First-principles data

When a F-for-O substitution in double perovskite barium ytterbium niobate (on 1 of 18 sublattice sites) is calculated with SevenNet-l3i5 (machine-learned potential), the substitution energy is -3.49 eV. We ran MACE-MPA-0 (machine-learned potential) on Bi3TaLi12O16 in R3m and found that its volume is 10.5 Å³ per atom. We ran r²SCAN on a neutral Sn-on-Au antisite (4-fold site) in BaAu2AlSn in P4/nmm (30-atom cell, from the pure elements) (remark: doubtful: a label or description may not fit the structure that was computed) and found that its E_f is 0.55 eV. We ran r²SCAN on a NiPd4(101) slab in I4/mmm (d_slab = 8.1 Å) (remark: doubtful: two programs disagree under PBEsol) and found that its electronic DOS in a window of about ±0.2 eV centered on the Fermi energy is 0.988 states/eV per atom and its largest single-site spin moment (m_max) is 1.195 Bohr magnetons. We ran r²SCAN on BiZr2Sc2As in I4mm and found that its lattice parameter a is 4.094 Å and its cell length c is 15.79 Å. When chalcopyrite copper aluminum diselenide is calculated with DSH, the calculated maximum bandgap in the neighbourhood of the Fermi energy is 2.950 eV and the calculated HOMO-LUMO gap is 2.950 eV. When it is measured, the band gap is 2.67 eV (295 K). We ran r²SCAN on a F-for-O substitution (4-fold site) in T′-type La326 (on 1 of 18 sublattice sites) and found that its electronic DOS in a window of about ±0.4 eV centered on the Fermi energy is 0.153 states/eV per atom, its spin polarisation of the electronic states near the Fermi level is -24.99 %, its M_tot per cell is 4 Bohr magnetons and its largest single-site spin moment (m_max) is 0.719 Bohr magnetons. When Ti2V2Mn in Fmmm is calculated with r²SCAN, the volume is 14.0 Å³ per atom. When Zn2Cd3MgO6 in Cm is calculated with r²SCAN, the calculated maximum bandgap in the neighbourhood of the Fermi energy is 0.776 eV and the calculated HOMO-LUMO gap is 0.776 eV. When a Co-for-Ir substitution in IrMnHf2 in P4/mmm (on 1 of 8 sublattice sites) is calculated with r²SCAN, the lattice parameter a is 3.194 Å, the cell length c is 6.394 Å, the mean distance between the dopant and its 8 nearest neighbours is 2.788 Å and the volume change per atom is -0.433 %. We ran r²SCAN on a marcasite-type ruthenium dinitride(001) slab (d_slab = 4.0 Å) and found that its surface energy σ is 1.78 J/m^2. When a two-dimensional crystal of TlOsOCl4 is calculated with MVS, the electronic DOS in a window of about ±0.4 eV centered on the Fermi energy is 0.417 states/eV per atom.